Q: What does PET-OMat-S (machine-learned potential) give for tetragonal Al₂CoTi in P4/mmm?
A: The lowest zone-center optical phonon frequency (negative if imaginary) is 122.4 cm-1.

Task: estimate the rVV10 result for corundum-type Ti2O3 in R-3c.
Answer: volume per atom 10.7 Å³/atom
In experiments on Ti2O3 (R-3c), the volume is 10.53 Å³/atom (diffraction).

Q: What does r2SCAN meta-GGA give for orthorhombic SiO₂ (silicon(IV) oxide) in Ima2 (biaxially strained by +0.75% in the (100) plane)?
A: The calculated lowest direct bandgap is 6.674 eV.
When unstrained SiO2 (P42/mnm) is measured, the optical gap is 8.75 eV (single crystal, 290 K, optical absorption threshold).

Q: What does vdW-DF-C09 give for FeBr2 in P42/mnm (remark: not the ground state)?
A: The volume per atom is 23.1 Å³/atom.
Measurements on FeBr2 (P-3m1) find a volume of 25.63 Å³/atom (293 K, diffraction).

Q: What does DFT (PBE) give for tetragonal B₂Co₅P in I4/mcm?
A: The maximum atom-resolved spin moment is 0.600 μ_B.

Task: estimate the RPBE result for PtCuGe2 in Pnnm.
Answer: DOS within ~0.2 eV of E_F 0.355 states/eV per atom

Task: estimate the DFT (PBE) result for zinc orthosilicate phase II (uniaxial strain ∥ [001]: +3.6%, transverse dimensions constant).
Answer: electron effective mass 0.32 m0

Task: estimate the r2SCAN meta-GGA result for monoclinic Co₂NbO₇Os in Cc.
Answer: net magnetization 0.00 μB per atom

Q: What does DFT (PBEsol) give for pyrochlore cadmium pyrotantalate?
A: The volume per atom is 12.8 Å³/atom.
When Cd2Ta2O7 (Fd-3m) is measured, the volume is 12.71 Å³/atom (diffraction).

Task: estimate the DFT-LDA result for Pt3NiCu8 in Pmmm (+1.5% uniaxial strain along [100]).
Answer: DOS within ~0.4 eV of E_F 0.606 states/eV per atom

Q: What does SevenNet-0 (machine-learned potential) give for Y2PTe2S in P-3m1 (remark: doubtful: it relaxed to a cell whose proportions differ from the given one's by over 8%)?
A: The enthalpy of formation is -1.07 eV per atom.

Task: estimate the PET-OMat-S (machine-learned potential) result for rhombohedral Mn₃RuSe₈ in R3̄.
Answer: enthalpy of formation -0.37 eV per atom

Q: What does PBE+U give for monoclinic O₁₂Sr₆V₂Zn in C2/m?
A: The maximum atom-resolved spin moment is 0.000 μ_B.

Q: What does r2SCAN meta-GGA give for HgS in P63mc (started as P63mc (form 1))?
A: The Voigt–Reuss–Hill shear modulus is 14.51 GPa, the E_VRH is 40.17 GPa, the second-order elastic constant C11 is 78.46 GPa, the second-order elastic constant C12 is 51.35 GPa, the second-order elastic constant C13 is 42.60 GPa and the second-order elastic constant C33 is 88.81 GPa.

Task: estimate the r2SCAN meta-GGA result for monoclinic TaSb₂ (tantalum diantimonide) in C2/m.
Answer: average Ta-site bond length (9 nearest neighbors) 2.935 Å

Task: estimate the HSEsol result for a sheet of WMoO6.
Answer: calculated lowest direct bandgap 3.411 eV

Task: estimate the MACE-MPA-0 (machine-learned potential) result for orthorhombic ordered Ta₀.₂₅Nb₀.₇₅P in Pmm2 (biaxially strained by +2.4% in the (010) plane).
Answer: strain energy 19.14 meV/atom and mean in-plane normal stress in the tension-positive convention 7.837 GPa

Q: What does r2SCAN meta-GGA give for tetragonal As₂FeRbZr in I4̄m2 (ferromagnetic) (remark: doubtful: it includes the strain energy of another functional's geometry)?
A: The enthalpy of formation is -0.70 eV per atom.

Task: estimate the PET-OMat-S (machine-learned potential) result for trigonal AlC₃Ti₂W₂ in P3m1 (biaxially strained by +0.5% in the (0001) plane).
Answer: volume per atom 12.1 Å³/atom

Task: estimate the HSE06 hybrid DFT result for cubic perovskite lithium metaniobate.
Answer: calculated lowest direct bandgap 3.857 eV
Experimentally, LiNbO3 (R3c) has a smallest direct gap of 4.12 eV (optical absorption).

Q: What does MACE-MPA-0 (machine-learned potential) give for monoclinic ordered Sn₀.₀₆₂₅Si₀.₄₃₇₅Ge₀.₅ in Cm (biaxially strained by +1.2% in the (100) plane)?
A: The strain energy is 2.893 meV/atom and the mean in-plane normal stress in the tension-positive convention is 1.674 GPa.

Q: What does PET-MAD-S 1.6 (machine-learned potential) give for cubic Al₃Cu in Pm3̄m?
A: The Voigt–Reuss–Hill shear modulus is 43.77 GPa, the E_VRH is 114.5 GPa, the second-order elastic constant C11 is 169.9 GPa, the second-order elastic constant C12 is 64.31 GPa, the second-order elastic constant C44 is 38.60 GPa and the Poisson's ratio (Voigt–Reuss–Hill average) is 0.308.

Task: estimate the PBE+D3(BJ) result for beta-diantimony tritelluride.
Answer: volume per atom 30.6 Å³/atom
In the lab, Sb2Te3 (R-3m) shows a volume of 31.24 Å³/atom (diffraction).

Task: estimate the DFT (PBE) result for NiCu in Pm-3m (remark: doubtful: it includes the strain energy of another functional's geometry).
Answer: ΔE relative to the CuPt-type structure 74.98 meV/atom

Q: What does PW91 give for hexagonal Cu₄Ge₂Zr₃ in P6̄2m (uniaxial strain ε = +1% along [11̄00])?
A: The calculated bandgap energy is 0.00 eV.

Q: What does PBE0@PBE give for trigonal ordered In₀.₂₅Ga₀.₂₅Al₀.₅N in P3m1?
A: The calculated bandgap energy is 2.73 eV.

Task: estimate the DFT-LDA result for 1T-titanium(IV) telluride.
Answer: DOS within ~0.2 eV of E_F 0.457 states/eV per atom and ⟨v_F⟩ 4.529 10⁵ m/s

Q: What does DFT (PBEsol) give for tetragonal GaGeInS₄ in I4̄m2?
A: The DOS within ~0.2 eV of E_F is 0.202 states/eV per atom.

Task: estimate the DFT-LDA result for hexagonal ordered Zr₂Al₀.₅In₀.₅N in P6̄m2.
Answer: enthalpy of formation -1.39 eV per atom

Task: estimate the GFN1-xTB (tight binding) result for SiGe in R-3m.
Answer: bulk modulus B_0 78 GPa

Task: estimate the LAK result for hexagonal Ga₂Y in P6/mmm (uniaxial strain ε = -1.5% along [0001]).
Answer: volume per atom 21.3 Å³/atom
Experiment gives unstrained Ga2Y (P6/mmm) a volume of 21.05 Å³/atom (diffraction).

Q: What does DFT (PBEsol) give for cubic ThY in Pm3̄m?
A: The ρ_calc is 8.649 g/cm^3, the average nearest-neighbor distance ⟨d_NN⟩ is 3.421 Å, the unit cell dimension a is 3.950 Å and the average Y-site bond length (8 nearest neighbors) is 3.421 Å.